Computed values

According to PET-OMAD-S (machine-learned potential), Si (silicon) has a bulk modulus of 88 GPa. Experimentally, it has a bulk modulus of 97.6 GPa (diamond cubic, single crystal, 300 K, picosecond acoustics phonon imaging in DAC).
According to DFT-PBE, monoclinic MgCd2ZnSO3 in No. 6 has a highest zone-centre vibration of the computed cell of 467.7 cm⁻¹ and an energy of mixing from MgCd2ZnO4 and MgCd2ZnS4 in the Amm2 structure of 86.21 meV/atom.
According to DFT-r2SCAN, Sc_Nb (site 2 of 2) in trigonal NbSiC2 in No. 156 (1 in every 8 substituted) has a substitution energy of -0.11 eV.
At the DFT (LDA) level, As_S (site 3 of 5) in trigonal HfTi4S5Se5 in No. 156 (20% As doping) shows a density of states within about 0.4 eV of the Fermi level of 0.327 states/eV per atom.
According to DFT-r2SCAN, the (010) surface of W3MoSi8 in Immm (11.8 Å film) has a density of states within about 0.2 eV of the Fermi level of 0.331 states/eV per atom.
According to r2SCAN+rVV10, the (11-20) surface plane of rhombohedral Y4AgHg2In in No. 166 (t_film = 12.9 Å) has a density of states within about 0.2 eV of the Fermi level of 0.814 states/eV per atom.
At the DFT-PBE level, the (001) surface plane of Cu2Sb-type dimanganese arsenide (t_film = 6.3 Å) (remark: doubtful) shows a distance between the film's outermost nuclei of 3.874 Å.
At the DFT-PBEsol level, the (100) surface plane of orthorhombic Nb2WRuN3 in No. 44 (t_film = 6.3 Å) shows a mean distance to the nearest neighbour of 2.064 Å, a distance between the film's outermost nuclei of 4.671 Å and a shortest distance between two atoms of 1.999 Å.
At the HSEsol level, the (110) surface plane of chalcopyrite copper indium diselenide in No. 122 (t_film = 4.1 Å) shows an electron affinity of 3.79 eV. Experiment gives CuInSe2 (I-42d) an electron affinity of 4.58 eV.
According to DFT-PBEsol, In2C3N6 in R-3c has a volume of 14.1 Å³ per atom.
At the PET-OMAD-S (machine-learned potential) level, TlBiSeTe in R3m (remark: without LO-TO splitting) shows a highest zone-center phonon of 126 cm⁻¹.
According to DFT-HSE06, the (11-20) surface plane of trigonal MgZnO2 in No. 156 (t_film = 4.9 Å) has a calculated smallest direct gap of 3.756 eV. Experimentally, MgZnO2 (alloy, P63mc) has a band gap of 4.5 eV (film).
According to DFT-PBEsol, neutral V_O (site 1 of 3) in monoclinic GeSi3O8 in No. 12 (36-atom supercell) has a calculated widest gap near the Fermi level of 3.875 eV and a calculated gap between filled and empty levels of 3.875 eV.
According to DFT-PBEsol, neutral V_Mg (site 2 of 3) in monoclinic Mg6ZnO7 in No. 12 (42-atom supercell) has a calculated widest gap near the Fermi level of 3.758 eV and a calculated gap between filled and empty levels of 0.000 eV.
At the DFT (LDA) level, the (111) surface plane of L12 scandium trialuminide in No. 221 (t_film = 7.1 Å) shows a density of states within about 0.2 eV of the Fermi level of 0.580 states/eV per atom.
At the DFT-PBEsol level, the (110) surface plane of tetragonal Sc3InAlN5 in No. 107 (t_film = 8.9 Å) shows an ionization energy of 3.88 eV.
At the PBE0@PBE level, monoclinic KO3Cl shows a calculated band gap of 8.00 eV. In experiments on KO3Cl (P21/m), the band gap is 8.0 eV (reflection and photoemission yield spectra).
According to MS2, neutral Rh_i in tetragonal Al2Rh in No. 123 (24-atom supercell) has a density of states within about 0.4 eV of the Fermi level of 0.337 states/eV per atom.
At the DFT-PBE level, neutral V_Ga in a sheet of NiGa2S4 (nickel gallium sulfide) (28-atom supercell) shows a net spin moment of the cell of 4.999 μB and a largest spin moment on one atom of 1.042 μB.
At the DFT-PBE level, the (0001) surface plane of trigonal SnO2 (tin dioxide) in No. 154 (t_film = 8.3 Å) shows a calculated band gap of 1.84 eV. Measurements on bulk SnO2 (P42/mnm) find a band gap of 3.5 eV (approximate).
At the HSE06@PBE level, the (010) surface of In2GaAl2As5 in Cm (6.2 Å film) shows an ionization energy of 5.49 eV.
According to DFT-PBEsol, Be2GeSiAs4 in I-4 has a lattice constant a of 5.359 Å and a lattice constant c of 10.74 Å.
At the PET-MAD-S 1.6 (machine-learned potential) level, neutral Al_i in orthorhombic GaAl2As3 in No. 44 (relative to the pure elements, supercell of 30 atoms) shows a formation energy of 2.76 eV.
According to rev-vdW-DF2, monoclinic SnGeSe2 in No. 11 has a mean spacing of the layers of 5.694 Å.